First-principles data

According to r2SCAN+D3(BJ), C<sub>6</sub>H<sub>10</sub>F<sub>6</sub>N<sub>2</sub>Si (P2/c, no. 13) (pressurized to 8 GPa) has an atomic volume of 7.4 A^3/atom. In the lab, C6H10F6N2Si (P2/c) at ambient pressure shows a volume of 9.40 Å³/atom (100 K, diffraction).
According to PET-OMAD-S (machine-learned potential), Cu2CdSnTe4 (I-4) has an atomic volume of 29.6 A^3/atom.
At the PET-OMat-S (machine-learned potential) level, Al<sub>6</sub>Fe<sub>5</sub> (Immm, no. 71) (+1% (010) biaxial strain) shows an atomic volume of 13.0 A^3/atom.
At the r2SCAN level, A15 IrCr<sub>3</sub> (-1.5% (001) biaxial strain) shows an atomic volume of 12.0 A^3/atom. As measured, unstrained IrCr3 (Pm-3n) has a volume of 12.85 Å³/atom (diffraction).
At the PBEsol level, Nb<sub>2</sub>BiKO<sub>6</sub> (I-42m, no. 121) shows an atomic volume of 12.7 A^3/atom.
At the PBEsol level, UPt2Si2 (I4/mmm) shows an atomic volume of 16.5 A^3/atom. Experimentally, UPt2Si2 (P4/nmm) has a volume of 17.07 Å³/atom (diffraction).
At the PBEsol level, Cd<sub>5</sub>ZnBa<sub>5</sub> (Amm2, no. 38) shows an atomic volume of 33.4 A^3/atom.
At the SevenNet-0 (machine-learned potential) level, Zn<sub>2</sub>Mg<sub>2</sub>S<sub>3</sub>Se (C2/m, no. 12) shows an atomic volume of 17.9 A^3/atom.